{"compound": "cubic strontium titanium gallium oxide Sr2TiGaO6", "space_group": "Fm-3m, #225", "method": "HSE12s", "mean density of states in a window of roughly ±0.4 eV centred on E_F [states/eV per atom]": 0.463}
{"compound": "tetragonal Fe-Co-Pd compound Fe2Co3Pd3", "space_group": "P-4m2, #115", "system": "neutral Fe_Pd defect (next to 4 Co, 4 Fe and 4 Pd), 32-atom cell, from the pure elements", "method": "DFT-r2SCAN", "defect formation enthalpy ΔH_f [eV]": 0.30}
{"compound": "monoclinic Pt3HfS2Se6", "space_group": "Cm, #8", "system": "neutral v_Se defect (site 4 of 6), 24-atom cell, from the pure elements", "method": "PET-MAD-S 1.6+D3(BJ) (machine-learned potential)", "defect formation enthalpy ΔH_f [eV]": 2.54}
{"compound": "rhombohedral calcium yttrium scandium telluride Ca4Y3ScTe8", "space_group": "R-3m, #166", "system": "neutral Y_i defect, 32-atom cell, from the pure elements", "method": "DFT-r2SCAN", "defect formation enthalpy ΔH_f [eV]": 2.77}
{"compound": "Ti-Co-Cu compound Ti3Co2Cu", "system": "film with its surfaces parallel to the (110) planes, about 8 Å thick, with Rh for the outermost Co", "method": "DFT-r2SCAN", "mean density of states in a window of roughly ±0.2 eV centred on E_F [states/eV per atom]": 0.793, "spin polarization around the Fermi energy [%]": 21.37, "largest on-site spin moment [μ_B]": 1.449}
{"compound": "Ru2Si", "space_group": "C2/m", "system": "(001) surface, 16.2 Å film", "method": "DFT-PBEsol", "mean density of states in a window of roughly ±0.2 eV centred on E_F [states/eV per atom]": 0.712}
{"compound": "TaRu3", "space_group": "R-3m", "system": "(0001) surface, 15.4 Å film", "method": "DFT-HSE06", "computed electronic band gap [eV]": 0.00}
{"compound": "tetragonal Os-Ga compound Os4Ga", "space_group": "I4/m, #87", "method": "DFT-r2SCAN", "mean density of states in a window of roughly ±0.4 eV centred on E_F [states/eV per atom]": 0.916}
{"compound": "tetragonal Cu-Sn compound Cu3Sn", "space_group": "I4/mmm, #139", "system": "neutral v_Sn defect, 32-atom cell", "method": "DFT-HSE06", "remark": "doubtful", "mean density of states in a window of roughly ±0.4 eV centred on E_F [states/eV per atom]": 0.176}
{"compound": "Bi3SbS6", "space_group": "Cmc21", "system": "(110) surface, 8.5 Å film", "method": "N12", "ionization energy [eV]": 5.10}
{"compound": "tetragonal W-Fe-Pd compound WFePd6", "space_group": "P4/mmm, #123", "system": "Mn_Fe defect, 1 in 4", "method": "DFT-r2SCAN", "mean density of states in a window of roughly ±0.4 eV centred on E_F [states/eV per atom]": 0.605, "spin polarization around the Fermi energy [%]": -19.74, "M_tot per cell [μ_B]": 18.67, "largest on-site spin moment [μ_B]": 4.410}
{"compound": "tetragonal Ti-Co-Cu compound Ti2Co2Cu", "space_group": "P4/mbm, #127", "system": "(100) surface plane, 10.0 Å film", "method": "vdW-DF-cx", "electron work function [eV]": 3.47}
{"compound": "SnGeSSe3", "space_group": "P-1", "method": "rVV10", "unit-cell edge length a [Å]": 3.778, "lattice parameter b [Å]": 6.561, "c-axis lattice parameter [Å]": 12.39}
{"compound": "kesterite SnZnCu2S4", "system": "Mo_Zn defect, 1 in 4", "method": "DFT-PBEsol", "remark": "doubtful: a missing or small moment may come from starting with too little spin, or none", "M_tot per cell [μ_B]": 0.370, "largest on-site spin moment [μ_B]": 0.228}
{"compound": "tetragonal magnesium mercury zinc selenide Mg2HgZnSe4", "space_group": "I-42m, #121", "system": "(100) surface plane, 11.9 Å film", "method": "N12", "ionization energy [eV]": 5.40}
{"compound": "tetragonal magnesium zinc oxide MgZn7O8", "space_group": "I-42m, #121", "system": "neutral v_Zn defect (site 2 of 3), 32-atom cell", "method": "DFT-HSE06", "computed largest E_g near the Fermi energy [eV]": 1.320, "computed occupied-unoccupied gap [eV]": 0.962, "M_tot per cell [μ_B]": 2, "largest on-site spin moment [μ_B]": 0.453}
{"compound": "monoclinic barium calcium indium antimonide Ba2CaIn2Sb4", "space_group": "C2/m, #12", "system": "(010) surface plane, 5.1 Å film", "method": "DFT-HSE06", "remark": "doubtful: it includes the strain energy of another functional's geometry", "surface energy per unit area [J/m2]": 0.53}
{"compound": "monoclinic hafnium oxide HfO2", "space_group": "C2/m, #12", "system": "(100) surface plane, 10.3 Å film", "method": "DFT-HSE06", "ionization energy [eV]": 8.15}
{"compound": "monoclinic copper niobium oxide Cu2Nb8O21", "space_group": "C2/m, #12", "method": "DFT-r2SCAN", "computed largest E_g near the Fermi energy [eV]": 1.038, "computed occupied-unoccupied gap [eV]": 1.038, "experimental value": "band gap 1.65 eV (powder, UV-vis diffuse reflectance)"}
{"compound": "cubic titanium palladium antimonide Ti6PdSb", "space_group": "Pm-3, #200", "system": "Ni_Pd defect, 1 in 4", "method": "DFT-r2SCAN", "unit-cell edge length a [Å]": 5.106, "mean distance between the dopant and its 12 nearest neighbours [Å]": 2.799, "relative change in volume per atom [%]": -0.819}
{"compound": "HfFeB4", "space_group": "Cmmm", "system": "(110) surface, 11.1 Å film", "method": "DFT-HSE06", "mean density of states in a window of roughly ±0.2 eV centred on E_F [states/eV per atom]": 0.272}
{"compound": "hexagonal palladium gold oxide PdAuO2", "space_group": "P63/mmc, #194", "method": "DFT-PBEsol", "mean density of states in a window of roughly ±0.4 eV centred on E_F [states/eV per atom]": 0.600}
{"compound": "trigonal Co-Au-Sn compound Co3AuSn2", "space_group": "P-3m1, #164", "system": "(10-10) surface plane, 3.7 Å film", "method": "DFT-PBEsol", "electron work function [eV]": 4.40}
{"compound": "Zr2O2TeS", "space_group": "Cm", "method": "r2SCAN+D3(BJ)", "computed electronic band gap [eV]": 0.28}